Formula & Symmetry & Case & Functional & Volume [Å³ per atom] & observed \\
\hline
VSi$_{2}$ & Fddd & (100) biaxial strain, ε = -0.5% & r2SCAN+rVV10 & 12 & unstrained VSi2 (P6422): volume = 12.82 Å³/atom (diffraction) \\
BeO & P42/mnm & at 10 GPa & PET-OMat-S (machine-learned potential) & 7 & BeO (P42/mnm) at ambient pressure: volume = 6.97 Å³/atom (diffraction) \\
SnHgS2 & C2 & - & TM & 23 & - \\
ordered InP$_{0.6}$As$_{0.4}$ & C2 & - & GGA-PBEsol & 26 & - \\
Ti$_{3}$Rh & Cmcm & - & vdW-DF & 16 & - \\
ordered CuS$_{0.5}$Te$_{0.5}$ & P$\bar{4}$m2 & (100) biaxial strain, ε = +2.4% & r2SCAN-L & 21 & - \\
ordered In$_{0.75}$Ga$_{0.25}$P & P3m1 & - & LDA & 24 & - \\
Zr$_{3}$PdAl$_{3}$Ge$_{2}$ & P$\bar{6}$2m & - & r²SCAN & 17 & - \\
TaNb$_{2}$S$_{6}$ & Cm & - & optPBE-vdW & 20 & - \\
Ag$_{10}$InSn & C2/m & (001) biaxial strain, ε = -3% & r²SCAN & 18 & - \\
spinel MgIn$_{2}$Se$_{4}$ & - & - & HSE & 26 & - \\
CuAgAl$_{2}$O$_{4}$ & I$\bar{4}$ & - & r²SCAN & 12 & - \\
Sc$_{3}$Ag$_{2}$Zn & P4/mmm & - & AM05 & 19 & - \\
BiNbO4 & I41/a & - & r²SCAN & 13 & BiNbO4 (P-1): volume = 13.55 Å³/atom (diffraction) \\
ordered Ga$_{0.5}$Al$_{0.5}$As$_{0.5}$Sb$_{0.5}$ & Pmm2 & under 4.5 GPa pressure & PBEsol+D3 & 24 & - \\
ordered Mg$_{0.5}$Cd$_{0.25}$Zn$_{0.25}$Te & P3m1 & - & SCAN+rVV10 & 32 & - \\
cubic double perovskite Ba$_{2}$ZnWO$_{6}$ & - & (110) biaxial strain, ε = +2.4% & PET-OMAD-S (machine-learned potential) & 14 & unstrained Ba2ZnWO6 (Fm-3m): volume = 13.37 Å³/atom (diffraction) \\
ordered Zn$_{0.5}$Cd$_{0.5}$HOCl & P3m1 & - & GGA-PBEsol & 14 & - \\
MoIrNiZn & I$\bar{4}$m2 & - & LDA & 13 & - \\
CuGaI$_{4}$ & I$\bar{4}$ & under 2 GPa pressure & CHGNet 0.3.0+D3(BJ) (machine-learned potential) & 31 & CuGaI4 (I-4) at ambient pressure: volume = 35.91 Å³/atom (diffraction) \\
LaBiInS$_{4}$Cl & Cm & - & MACE-MPA-0+D3(BJ) (machine-learned potential) & 23 & - \\
Ti$_{2}$Co$_{3}$NiAl$_{6}$ & I4mm & under 6 GPa pressure & OFR2 & 12 & - \\
ordered Na$_{0.5}$Li$_{0.5}$CaAs$_{0.5}$P$_{0.5}$ & Pm & - & PET-MAD-S 1.6 (machine-learned potential) & 25 & - \\
LaLuAg$_{2}$Cu$_{2}$Zn$_{6}$ & Imm2 & - & HSE & 18 & - \\